revPBE0 gives LiCdSb [F-43m] a calculated band gap of 1.63 eV.
PBEsol gives Cu4Zn2Al [I4/mmm] a bulk modulus of 122 GPa.
PBEsol gives Ca2TeF2 [I4/mmm] a volume of 19.1 Å³/atom.
BEEF-vdW gives V3CrSe8 [P-3m1] a density of states within about 0.4 eV of the Fermi level of 0.658 states/eV per atom, a spin polarisation near the Fermi level of 64.75 % and a largest spin moment on one atom of 2.623 μB.
In the lab, unstrained TiAu (orthorhombic Pmma) shows an ordered moment of 0.15 μB (for Ti, neutron diffraction). rVV10 gives B19 TiAu [Pmma] (+1.5% biaxial strain in the (001) plane, other dimensions held) a density of states within about 0.2 eV of the Fermi level of 0.975 states/eV per atom, a mean Fermi velocity of 2.859 10⁵ m/s, a spin polarisation near the Fermi level of 21.55 %, a largest spin moment on one atom of 0.706 μB, an energy relative to the unstrained cell of 6.216 meV/atom and a mean in-plane stress, positive in tension of 3.959 GPa.
PBEsol gives KCuCl2 [R-3m] (+2% (0001) biaxial strain, out-of-plane dimension fixed) a lowest optical phonon at the zone centre (negative if imaginary) of 78.40 cm⁻¹, a mean electronic relative permittivity of 2.264, a long-wavelength refractive index (mean over directions) of 1.505 and a birefringence (extraordinary less ordinary index) of 0.143.
LDA predicts that InP [P-6m2] has a density of states within about 0.2 eV of the Fermi level of 0.474 states/eV per atom, a mean Fermi velocity of 8.814 10⁵ m/s and an energy relative to the zinc blende structure of 348.2 meV/atom.
r2SCAN gives Pb2SnI6 [R-3m] (remark: doubtful: it includes the strain energy of another functional's geometry) a formation energy of -0.85 eV/atom.